Formula & Space group & Case & Functional & Remark & Volume [A^3/atom] & measured \\
\hline
InMoO4F & C2/m & uniaxial strain ∥ [001]: -3% & r2SCAN meta-GGA & - & 16.8 & - \\
Mn3Al & Fm-3m & - & SevenNet-0 (machine-learned potential) & not the ground state & 11.7 & - \\
KHfO3 & C2/m & - & rev-vdW-DF2 & - & 14.1 & - \\
YGaF6 & Fm-3m & - & DFT (PBEsol) & - & 16.6 & - \\
InAs & P6_3/mmc & - & MS1 & - & 23.2 & InAs (F-43m): volume 27.79 Å³/atom (diffraction) \\
ZnSnPAs & R3m & - & r2SCAN meta-GGA & - & 24.0 & - \\
AuSn2 & C2/m & - & PET-MAD-S 1.6 (machine-learned potential) & - & 23.9 & AuSn2 (Pbca): volume 23.88 Å³/atom (diffraction) \\
LaGa2Ge2 & P-3m1 & - & r2SCAN+SOC & - & 22.8 & - \\